Computed values

formula; symmetry; system; theory; remark; result; experiment
Pb₄C₃Ge; #115; (001) in-plane biaxial strain of +1%; GGA-PBEsol; -; volume 21.6 A^3/atom; -
CsNiCl3-type cesium cadmium bromide; -; uniaxial strain ε = +1% along [0001]; GGA-PBEsol; -; CBM effective mass 0.31 m₀; -
Pb₂ZrHfO₆; #99; -; GGA-PBEsol; -; volume 14.2 A^3/atom; -
B2 rhodium aluminide; -; -; MACE-MPA-0 (machine-learned potential); -; incompressibility 204 GPa; -
SnGeSi₂O₈; #5; (001) in-plane biaxial strain of +3%, no out-of-plane cell relaxation; GGA-PBEsol; doubtful: it includes the strain energy of another functional's geometry; strain energy 6.917 meV per atom; -
Sc2InAl2N5; Immm; -3% uniaxial strain along [100]; r²SCAN; -; CBM effective mass 0.70 m₀; -
Cs₂Na₂PBr; #99; -; PET-MAD-S 1.6 (machine-learned potential); -; ΔH_f -0.95 eV atom⁻¹; -
KGdW2O8; C2/c; -; PBE+U; -; largest local magnetic moment (spin contribution) 6.840 μB; -
CoAg; #164; -; GGA-PBE; -; ΔH_f 0.25 eV atom⁻¹; -
ZrN (zirconium nitride); #194; (0001) in-plane biaxial strain of +3%; optB88-vdW; doubtful; average v_F 4.446 10⁵ m/s; -
27R-silicon carbide; #160; (0001) in-plane biaxial strain of +3%; r²SCAN; -; strain component in the direction normal to (0001) -0.477 %; -
Ta3Nb4N7; C2/m; at 3 GPa; DFT-LDA; -; volume 10.3 A^3/atom; -
PtNiGeSi; Pmn21; -; GGA-PBE; doubtful: it includes the strain energy of another functional's geometry; ΔH_f -0.47 eV atom⁻¹; -
CdMgS2; P3m1; -; GGA-PBE; -; "density 3.395 g/cm³; average nearest-neighbor distance 2.494 Å; a-axis length 4.123 Å; c-axis length 6.674 Å; ⟨d⟩ from the Mg site to its 4 NNs 2.483 Å"; -
wurtzite BeTe; P63mc; -; GGA-PBE; -; incompressibility 57 GPa; BeTe (zinc blende (B3), F-43m): bulk modulus = 66.8 GPa (powder, 300 K)
BiAsSTe₂; #160; -; r2SCAN+D3(BJ); -; volume 28.0 A^3/atom; -